{"formula": "La2YAl3O9 (lanthanum yttrium aluminum oxide)", "sg": "Cmmm", "xc": "GGA-PBEsol", "hole effective mass (harmonic mean over directions) [m_0]": 0.840}
{"formula": "WMoS2Se2", "sg": "P-6m2", "xc": "rev-vdW-DF2", "remark": "doubtful", "hole effective mass (harmonic mean over directions) [m_0]": 0.807}
{"formula": "Zn5S3SeTe", "sg": "Imm2", "xc": "DFT-LDA", "remark": "doubtful", "hole effective mass (harmonic mean over directions) [m_0]": 0.470}
{"formula": "HfZrTi2O8 (hafnium zirconium titanium oxide)", "sg": "Pm", "case": "+0.75% uniaxial strain along [010]", "xc": "GGA-PBEsol", "hole effective mass (harmonic mean over directions) [m_0]": 3.124, "strain energy [meV atom⁻¹]": 0.270, "longitudinal stress in uniaxial tension (+) or compression (−) [GPa]": 0.675}
{"formula": "yavapaiite-type BaGeP2O8", "case": "-3% uniaxial strain along [100]", "xc": "GGA-PBEsol", "remark": "doubtful", "hole effective mass (harmonic mean over directions) [m_0]": 2.086}
{"formula": "HfZrGe2O8", "sg": "C2/m", "xc": "vdW-DF2", "remark": "doubtful", "hole effective mass (harmonic mean over directions) [m_0]": 1.318}
{"formula": "chalcopyrite CuAlSe2", "sg": "I-42d", "xc": "GGA-PBE", "hole effective mass (harmonic mean over directions) [m_0]": 0.337}
{"formula": "sodium bisulphate", "sg": "P2_1/c", "xc": "r²SCAN", "remark": "doubtful", "hole effective mass (harmonic mean over directions) [m_0]": 8.258}
{"formula": "YScGaN3", "sg": "Imm2", "case": "at 5 GPa", "xc": "DFT-LDA", "hole effective mass (harmonic mean over directions) [m_0]": 0.523}
{"formula": "Cd2ZnTe3", "sg": "I-4m2", "xc": "GGA-PBEsol", "hole effective mass (harmonic mean over directions) [m_0]": 0.151}
{"formula": "HfSn3S8 (hafnium tin sulfide)", "case": "ultrathin sheet", "xc": "GGA-PBEsol", "hole effective mass (harmonic mean over directions) [m_0]": 0.341}
{"formula": "cubic strontium titanium oxide", "case": "at 1.5 GPa", "xc": "PW91", "remark": "doubtful", "hole effective mass (harmonic mean over directions) [m_0]": 1.115}
{"formula": "WAs2O7", "sg": "P2_1/c", "case": "+2.4% biaxial strain in the (010) plane", "xc": "DFT-LDA", "remark": "doubtful", "hole effective mass (harmonic mean over directions) [m_0]": 3.049}
{"formula": "4H-carborundum", "case": "+2% biaxial strain in the (0001) plane", "xc": "GGA-PBE", "hole effective mass (harmonic mean over directions) [m_0]": 0.510, "strain energy [meV atom⁻¹]": 14.43, "average in-plane stress (tensile positive) [GPa]": 10.66, "measured": "unstrained SiC (4H, P63mc): hole mass 1 m_e (300 K)"}
{"formula": "rutile nickel difluoride", "sg": "P4_2/mnm", "xc": "GGA-PBE", "hole effective mass (harmonic mean over directions) [m_0]": 5.744, "largest atomic spin magnetic moment [Bohr magnetons]": 1.640, "measured": "ordered moment 2 μB (tetragonal, for Ni, 23 K)"}
{"formula": "Ge3Si5", "sg": "Cm", "xc": "GFN1-xTB (tight binding)", "hole effective mass (harmonic mean over directions) [m_0]": 0.184}
{"formula": "LiZnP", "sg": "F-43m", "case": "+1.5% uniaxial strain along [110]", "xc": "GGA-PBE", "hole effective mass (harmonic mean over directions) [m_0]": 0.221, "strain energy [meV atom⁻¹]": 1.249, "longitudinal stress in uniaxial tension (+) or compression (−) [GPa]": 1.786}
{"formula": "Ca3SeTe2", "sg": "P-6m2", "xc": "r²SCAN", "hole effective mass (harmonic mean over directions) [m_0]": 0.473}
{"formula": "MoW3S2Se6", "case": "sheet, -1% biaxial strain in its plane", "xc": "GGA-PBE", "hole effective mass (harmonic mean over directions) [m_0]": 0.511}
{"formula": "PbFe2SnO6", "sg": "R3", "xc": "PW91", "hole effective mass (harmonic mean over directions) [m_0]": 1.690, "largest atomic spin magnetic moment [Bohr magnetons]": 3.778}
{"formula": "NaBiSeTe", "sg": "P3m1", "xc": "GGA-PBEsol", "hole effective mass (harmonic mean over directions) [m_0]": 0.137}
{"formula": "Sr2SnTiO6 (strontium tin titanium oxide)", "sg": "Fm-3m", "case": "at 15 GPa", "xc": "GLLB-SC", "remark": "doubtful", "hole effective mass (harmonic mean over directions) [m_0]": 1.297}
{"formula": "RbInZr2O6", "sg": "I-42m", "xc": "revTPSS", "hole effective mass (harmonic mean over directions) [m_0]": 1.414}
{"formula": "SnGe2O6", "sg": "C222", "xc": "GGA-PBEsol", "remark": "doubtful", "hole effective mass (harmonic mean over directions) [m_0]": 3.613}
{"formula": "LaScAl2O6 (lanthanum scandium aluminum oxide)", "sg": "R32", "xc": "GGA-PBE", "hole effective mass (harmonic mean over directions) [m_0]": 1.008}
{"formula": "Pb2Se2VO8Cl", "sg": "P21", "case": "+2.25% shear strain between [010] and [100]", "xc": "r²SCAN", "hole effective mass (harmonic mean over directions) [m_0]": 3.667, "strain energy [meV atom⁻¹]": 0.786, "τ [GPa]": 0.696}
{"formula": "Al3P2As", "sg": "Pmm2", "case": "+1.2% shear strain between [001] and [100]", "xc": "GGA-PBE", "hole effective mass (harmonic mean over directions) [m_0]": 0.324, "strain energy [meV atom⁻¹]": 0.559, "τ [GPa]": 0.688}
{"formula": "ordered Mg0.5Zn0.5O", "sg": "Cm", "case": "+2% biaxial strain in the (010) plane, other dimensions held", "xc": "GGA-PBEsol", "remark": "doubtful", "hole effective mass (harmonic mean over directions) [m_0]": 0.887}
{"formula": "cubic barium titanium oxide", "sg": "Pm-3m", "xc": "AM05", "remark": "doubtful", "hole effective mass (harmonic mean over directions) [m_0]": 1.116}
{"formula": "titanium orthosilicate", "sg": "Pmn2_1", "xc": "r²SCAN", "hole effective mass (harmonic mean over directions) [m_0]": 1.683}
{"formula": "ScCdInO4 (scandium cadmium indium oxide)", "sg": "Imma", "case": "-3% uniaxial strain along [100]", "xc": "r²SCAN", "remark": "doubtful", "hole effective mass (harmonic mean over directions) [m_0]": 1.339}
{"formula": "orthorhombic germanium(II) sulfide", "xc": "r²SCAN", "remark": "doubtful", "hole effective mass (harmonic mean over directions) [m_0]": 0.503, "measured": "hole mass 2.44 m_e (orthorhombic layered, along c, 77 K, ARPES)"}